Computed values

1. GeSiSb$_{2}$O (Cc): PBEsol V/N 23.7 Å3/atom
2. Sr$_{2}$Co$_{2}$O$_{5}$ (P4/mmm), spins ferromagnetic: PBEsol density of states within about 0.2 eV of the Fermi energy 0.627 states/eV per atom, spin polarization ratio near the Fermi energy -87.50 %, highest spin moment of any atom 2.172 μ_B [measured: SrCoO2.5 (Ima2): ordered moment = 3.12 μB (for Co, give or take 0.13, the larger of two, on the octahedral site, at 10 K, by neutron diffraction, on a powder)]
3. half-Heusler MgCuBi (F-43m): PBEsol min. optical phonon freq. at Γ (imag. as negative) 144.0 cm^-1
4. SiPCl (Ima2): PBE+D3(BJ) V/N 24.8 Å3/atom
5. Sc$_{2}$In$_{2}$GaN$_{5}$ (R3m), +3% uniaxial strain along [0001]: PET-OMat-S (machine-learned potential) V/N 12.0 Å3/atom
6. ZrGeO4 (Pmn21): SevenNet-0+D3(BJ) (machine-learned potential) Hill shear modulus 91.51 GPa, modulus of elasticity (Hill average) 239.0 GPa
7. Sr$_{2}$TiSnO$_{6}$ (I4/m), at 6 GPa: PET-OMat-S (machine-learned potential) V/N 12.5 Å3/atom
8. antipolar orthorhombic ZrO$_{2}$: SevenNet-0 (machine-learned potential) formation energy per atom -3.37 eV/atom [measured: ZrO2 (phase not stated): formation enthalpy = -1100.8 kJ/mol (298 K)]